First-principles data

When germanium replacing bismuth (Ge_{Bi}) (site 1 of 3) in monoclinic V3Bi3N8 (Pm) (1 in 6) is calculated with DFT-LDA, the a is 7.038 Å, the unit cell dimension b is 3.328 Å, the c-axis lattice parameter is 8.269 Å, the mean dopant-site bond length (CN = 3) is 1.867 Å and the change in average atomic volume is -5.573 %.

When EuCd2As2 (P-3m1) is calculated with GGA-PBEsol, the a is 4.418 Å and the c-axis lattice parameter is 7.084 Å. When it is measured, a = 4.441, c = 7.329 Å (trigonal P-3m1, powder XRD).